[MACE-MPA-0 (machine-learned potential)] Sn3Cu12Sb [Pmm2]: minimum optical phonon frequency ω_min at the Γ point (imaginary modes negative) = 47.77 cm^-1
[PET-OMat-S (machine-learned potential)] Ir2CaAs2 [I4/mmm] (remark: without LO-TO splitting): highest optical phonon frequency at Γ = 251 cm^-1
[MACE-MPA-0 (machine-learned potential)] HgSr [Pm-3m]: V/N = 32.8 A^3/atom [measured: volume 30.93 Å³/atom (diffraction)]
[GFN1-xTB (tight binding)] Ge5Si3 [P3m1], -2.4% uniaxial strain along [0001]: minimum optical phonon frequency ω_min at the Γ point (imaginary modes negative) = 43.23 cm^-1
[optB86b-vdW] B2 ZnAu [Pm-3m] (remark: without LO-TO splitting): highest optical phonon frequency at Γ = 137 cm^-1
[GFN1-xTB (tight binding)] fcc iridium, +1.5% biaxial strain in the (111) plane: V/N = 15.5 A^3/atom [measured: unstrained Ir (Fm-3m): volume 14.15 Å³/atom (diffraction)]
[mBJ] Zn3HgS3Se [P3m1], +3% uniaxial strain along [1-100]: electron effective mass m* = 0.25 m_0
[WC] HfSiC2 [P3m1] (remark: doubtful: it includes the strain energy of another functional's geometry): ΔHf = -0.14 eV per atom
[GGA-PBEsol] Sc2Ge2O7 [Fd-3m], -0.8% biaxial strain in the (111) plane: V/N = 10.0 A^3/atom
[DFT-LDA] TlAlF4 [P4/mmm], +3% uniaxial strain along [001]: calculated VBM–CBM gap = 4.01 eV
[GGA-PBEsol] NiNa5SO2 [P4/mmm]: net magnetization = 0.11 μ_B/atom
[SevenNet-l3i5+D3(BJ) (machine-learned potential)] In7NP3As3 [Imm2], -0.75% biaxial strain in the (001) plane: V/N = 24.8 A^3/atom
[DFT-LDA] CdZnO2 [P-4m2] (remark: without LO-TO splitting): highest optical phonon frequency at Γ = 518 cm^-1
[GGA-PBEsol] Al2Co4NbTi [P-4m2], +1% biaxial strain in the (001) plane (remark: doubtful: the average over energy may be far from the value at the Fermi level itself, and can even change the other way): density of states N(E) averaged over approximately EF ± 0.2 eV = 0.903 states/eV per atom
[GGA-PBEsol] NbZrN2 [P4/mmm], -2.4% biaxial strain in the (110) plane: calculated VBM–CBM gap = 0.00 eV
[GW (G₀W₀@PBEsol)] rutile germania: calculated VBM–CBM gap = 3.09 eV [measured: band gap 4.68 eV (rutile, 10 K, optical absorption)]
[rev-vdW-DF2] TiGe [R-3m]: density of states N(E) averaged over approximately EF ± 0.2 eV = 0.976 states/eV per atom, mean Fermi velocity ⟨vF⟩ = 3.721 10⁵ m/s
[GGA-PBEsol] SnFe4Ti2C [P4/mmm], at 10 GPa: DOS at EF = 0.192 states/eV per atom
[AM05] NaSb [Fm-3m] (remark: doubtful: it includes the strain energy of another functional's geometry): ΔHf = 0.30 eV per atom [measured: NaSb (P21/c): formation enthalpy -66.2 kJ/mol, or -0.343 eV/atom]
[GGA-PBE] ZrCrCo2 [P63mc]: calculated band gap on the k-point mesh, which may exceed the true gap (0 if below 0.1 eV) = 0.00 eV
[GGA-PBE] Sr4As2O [I4/mmm]: V/N = 28.0 A^3/atom
[GGA-PBEsol] CsCl-type rubidium bromide [Pm-3m], +1.5% uniaxial strain along [110]: D_calc = 4.039 g cm⁻³, average nearest-neighbor distance = 3.509 Å, shortest Rb–neighbor distance in the first coordination shell = 3.509 Å, longest center-to-vertex distance in the Rb coordination polyhedron = 3.561 Å, average transverse strain = -0.404 % [measured: unstrained RbBr (Fm-3m): density 3.3 g/cm³ (initial density of shock-compression sample)]
[PET-OMat-S (machine-learned potential)] Ag3BO3 [R32], -1.2% uniaxial strain along [0001]: V/N = 13.8 A^3/atom [measured: unstrained Ag3BO3 (R32): volume 13.59 Å³/atom (diffraction)]
[PET-OMat-S (machine-learned potential)] GdBi (gadolinium bismuthide) [Fm-3m], -1.6% biaxial strain in the (111) plane: E_strain = 2.936 meV/atom, mean in-plane stress σ∥ (positive = tensile) = -0.913 GPa
[GGA-PBEsol] MoV2Se6 [P42/mnm]: net magnetization = 0.07 μ_B/atom
[HSE] In2PAs [P-4m2], -1.2% biaxial strain in the (001) plane: calculated VBM–CBM gap = 0.94 eV
[PBE+D3(BJ)] GeSi2O6 [C222], +1.5% biaxial strain in the (001) plane: E_strain = 1.820 meV/atom, mean in-plane stress σ∥ (positive = tensile) = 1.353 GPa
[GGA-PBEsol] AuMn [Pm-3m], on the lattice of MnZn: highest spin moment of any atom = 3.220 Bohr magnetons [measured: unstrained AuMn (CsCl type, tetragonally distorted at room temperature, P4/mmm): ordered moment 4.6 μB (for Mn, extrapolated to 0 K)]
[r2SCAN+rVV10] SnCdSe2 [P-6m2], at 1.5 GPa: lattice constant a = 4.123 Å, lattice parameter c = 17.22 Å, D_calc = 5.098 g cm⁻³, average nearest-neighbor distance = 2.647 Å, shortest Se–neighbor distance in the first coordination shell = 2.522 Å, longest center-to-vertex distance in the Se coordination polyhedron = 2.812 Å
[HSEsol] Au3PTe4 [I-42m]: calculated VBM–CBM gap = 0.00 eV
[GGA-PBEsol] fcc nickel: bulk modulus B0 = 232 GPa [measured: bulk modulus 177.3 GPa (soft)]
[GGA-PBE] GaFe3Mn3Ge [P4mm]: V/N = 12.1 A^3/atom